Simulation summary

SiO2 (I41/amd) by HSE06@PBE -> calculated band gap 8.2 eV [experimental value: SiO2 (amorphous, fused silica): band gap = 9.0 eV (298 K)]
HfO2 (P42/nmc), -1.5% biaxial strain in the (110) plane by HSE06@PBE -> calculated band gap 6.4 eV [experimental value: unstrained HfO2 (monoclinic, P21/c): band gap = 5.8 eV]
raspite (PbWO4) (P21/c) by HSE06 -> calculated band gap 3.6 eV [experimental value: optical gap = 3.75 eV (6 K, exciton band from reflectance with Kramers-Kronig analysis)]
AlB2-type VB2 (P6/mmm) by WC -> calculated band gap 0.0 eV [experimental value: band gap = 0 eV (a metal, no gap)]
Re3B (Cmcm), -0.75% biaxial strain in the (001) plane by LDA -> calculated band gap 0.0 eV [experimental value: unstrained Re3B (Cmcm): band gap = 0 eV (a metal, no gap)]
LaCuOSe (P4/nmm), -0.8% biaxial strain in the (001) plane by HSEsol -> calculated band gap 2.7 eV [experimental value: unstrained LaCuOSe (ZrCuSiAs type, P4/nmm): band gap = 2.8 eV]
Hg2ZnSe3 (I-4m2, tetragonal) by PBE -> calculated band gap 0.0 eV
MgZnCu (Imma, orthorhombic), uniaxial [100] strain of +3.6% by LDA -> calculated band gap 0.0 eV
AlBNAs (P-6m2, hexagonal) by PBEsol0 (remark: doubtful: the run may have ended in a false, metastable or unconverged electronic or spin state) -> calculated band gap 0.0 eV
In2GaScN4 (I-4, tetragonal) by PBEsol -> calculated band gap 1.5 eV
PtPdSi (I-4m2, tetragonal), constrained to the PtNiSi lattice by revPBE -> calculated band gap 0.0 eV
L21 MnRu2Ge by PBEsol (remark: not the ground state) -> calculated band gap 0.0 eV
WC-type VN, uniaxial [1-100] strain of +2% by RPBE -> calculated band gap 0.0 eV [experimental value: unstrained VN (NaCl type, Fm-3m): band gap = 0 eV (a metal, no gap)]
B1 PbSe by LDA (remark: doubtful: the gap is so narrow that the bands may be crossed or inverted) -> calculated band gap 0.0 eV [experimental value: band gap = 0.26 eV (rocksalt, direct)]
ZB InP by PBE -> calculated band gap 0.5 eV [experimental value: band gap = 1.42 eV (zincblende, direct)]
Mg3ZnO4 (R3m, rhombohedral), biaxial ε∥ = +2%, (0001) plane by AM05 -> calculated band gap 2.3 eV